Co2Ag3 in R-3m | PET-OMat-S (machine-learned potential) | GH: 35.99 GPa | E_VRH: 97.65 GPa | C11: 189.2 GPa | C12: 100.3 GPa | C13: 68.38 GPa | C33: 175.1 GPa
AlSnZr2 in I4/mmm, no. 139 | r2SCAN-L | E_f: -0.4 eV atom⁻¹
AlGa5In2N8 in P3m1, no. 156 | PBEsol (remark: without LO-TO splitting) | highest-frequency Γ mode without LO–TO splitting: 767 cm⁻¹
ordered GeSe0.75Te0.25 in Cmmm, no. 65 | SevenNet-l3i5 (machine-learned potential) | B0: 53 GPa; vs experiment: GeSe0.75Te0.25 (alloy, P63mc): bulk modulus 20 GPa (synchrotron powder XRD in a diamond anvil cell)
Pb2SnS3 in P-3m1 | PET-OMAD-S (machine-learned potential) (remark: without LO-TO splitting) | highest-frequency Γ mode without LO–TO splitting: 218 cm⁻¹
Sb2O3 in P31c | WC | calculated band gap: 1.9 eV; vs experiment: Sb2O3 (senarmontite, Fd-3m): band gap 4.2 eV
Al4InN2P3 in R3m, no. 160, (10-10) plane strained biaxially by +1% | HISS+SOC | calculated band gap: 1.0 eV
Cd2HgTe4Zn in Pmm2, no. 25 | PBEsol | isotropic aggregate VP: 3.180 km s⁻¹ | vt (polycrystal): 1.582 km s⁻¹ | Debye temperature from elastic constants: 165.5 K
RhCu2Mg3 in P4/mmm | PBEsol | C33: 102.3 GPa | C44: 67.95 GPa | Hill-averaged Poisson ratio: 0.302 | isotropic aggregate VP: 5.040 km s⁻¹ | vt (polycrystal): 2.684 km s⁻¹ | Debye temperature from elastic constants: 362.6 K
Rh2O3(II)-type Ga2O3, (010) plane strained biaxially by -0.5% | PBEsol | V/N: 9 Å3/atom; vs experiment: unstrained Ga2O3 (C2/m): volume 10.44 Å³/atom (273 K, diffraction)
MgV2Cl6 in C2/m | HSE06+D3(BJ) (remark: not the ground state) | E_f: -1.9 eV atom⁻¹
F6HgRb2 in Fm-3m, no. 225 | HISS | V/N: 19 Å3/atom
Ag2Al in P-62m | rev-vdW-DF2 | calculated band gap: 0.0 eV
Al2O4Zn in Cmcm, no. 63 | PBEsol+D3 (remark: doubtful: it includes the strain energy of another functional's geometry) | E_f: -2.7 eV atom⁻¹; vs experiment: Al2O4Zn (gahnite, Fd-3m): formation enthalpy -493.6 kcal/mol (298 K)
IrNaSe2 in R3m, no. 160 | r2SCAN | directionally averaged hole effective mass (harmonic mean): 1.030 mₑ
delafossite CuAlO2 in R-3m | SCAN | calculated band gap: 2.2 eV
Al2GaLu2N5 in I-4m2, no. 119 | PBEsol | low-frequency dielectric constant: 11
HfZrTiTe3S3 in P1 | r2SCAN+D3(BJ) | V/N: 26 Å3/atom
CsNa2ScP2O8 in P-3m1 | r2SCAN+D3(BJ)-ATM | E_f: -2.8 eV atom⁻¹
PSbSnSr2 in P21/m, no. 11 | evGW@r2SCAN | calculated band gap: 1.1 eV
ordered Mg0.5Cd0.5O in Pmmn, no. 59 | r2SCAN | V/N: 11 Å3/atom
CdHg2Se2Te in Imm2, no. 44 | HSE06 | E_f: -0.4 eV atom⁻¹
LiBa4CuC2O10 in I-42m, -0.75% uniaxial strain along [100] | PBEsol | lowest optical-branch frequency at the BZ center (negative for an imaginary mode): 54.51 cm⁻¹
SrLa2TiO6 in R-3 | SevenNet-l3i5 (machine-learned potential) | B0: 86 GPa